{"compound": "TiSiC2", "space_group": "R3m, rhombohedral", "method": "PET-OMat-S (machine-learned potential)", "remark": "without LO-TO splitting", "highest zone-center phonon frequency [cm⁻¹]": 733}
{"compound": "pyrite-type MgTe2", "space_group": "Pa-3", "method": "PET-OMat-S+D3(BJ) (machine-learned potential)", "remark": "without LO-TO splitting", "highest zone-center phonon frequency [cm⁻¹]": 233}
{"compound": "Cs2TlNiF6", "space_group": "Fm-3m", "method": "DFT (LDA)", "remark": "without LO-TO splitting", "highest zone-center phonon frequency [cm⁻¹]": 459}
{"compound": "ReMg2B6", "space_group": "P6/mmm, hexagonal", "method": "PET-OMat-S (machine-learned potential)", "remark": "without LO-TO splitting", "highest zone-center phonon frequency [cm⁻¹]": 819}
{"compound": "Li2GeWS6", "space_group": "R3, rhombohedral", "method": "PET-OMat-S (machine-learned potential)", "remark": "without LO-TO splitting", "highest zone-center phonon frequency [cm⁻¹]": 423}
{"compound": "InBNP", "space_group": "P3m1", "method": "DFT-PBEsol", "remark": "without LO-TO splitting", "highest zone-center phonon frequency [cm⁻¹]": 927}
{"compound": "aluminium nitride", "space_group": "P-6m2, hexagonal", "measured": "AlN (F-43m): highest zone-centre phonon = 646 cm⁻¹ (film, infrared spectroscopic ellipsometry)", "method": "rVV10", "remark": "without LO-TO splitting", "highest zone-center phonon frequency [cm⁻¹]": 838}
{"compound": "HfSiO4", "space_group": "P-421m", "measured": "HfSiO4 (I41/amd): highest zone-centre phonon = 1018 cm⁻¹ (Raman spectroscopy)", "method": "DFT-PBE", "remark": "without LO-TO splitting", "highest zone-center phonon frequency [cm⁻¹]": 849}